Computed values

crystal, space group, functional, remark, result, observed
D022 niobium trialuminide, "I4/mmm, No. 139", vdW-DF3-opt2, -, a 3.836 Å; length of lattice vector c 8.605 Å, "a = 3.845, c = 8.601 Å (D0_22)"
eta-TiNi₃, -, DFT (r2SCAN), -, a 5.053 Å; length of lattice vector c 8.237 Å, "a = 5.109, c = 8.319 Å (D0_24, 74.77 at.% Ni)"
alpha-pentatantalum trisilicide, -, optB86b-vdW, -, a 6.532 Å; length of lattice vector c 11.875 Å, "a = 9.82 Å (T1, tetragonal)"
titanic chloride, "P2₁/c, No. 14", DFT (PBE), it relaxed far from the starting structure, a 10.992 Å; lattice parameter b 7.124 Å; length of lattice vector c 10.980 Å; interaxial angle β 103.53 degrees, -
wakefieldite (cerium orthovanadate), -, optB88-vdW, -, a 7.341 Å; length of lattice vector c 6.481 Å, "a = 7.399, c = 6.496 Å (zircon)"
Tl6SI4, P4/mnc, vdW-DF-cx, -, a 9.064 Å; length of lattice vector c 9.565 Å, "a = 9.176, c = 9.588 Å (293 K, diffraction)"
HgCl, I4/mmm, PBE+D3, -, a 4.492 Å; length of lattice vector c 11.012 Å, "a = 4.478, c = 10.91 Å (calomel, tetragonal)"
NdAlGe, "I4₁md, No. 109", r2SCAN+D4, -, a 4.252 Å; length of lattice vector c 14.635 Å, "a = 4.231, c = 14.636 Å (tetragonal LaPtSi type, 173 K, single crystal x-ray diffraction)"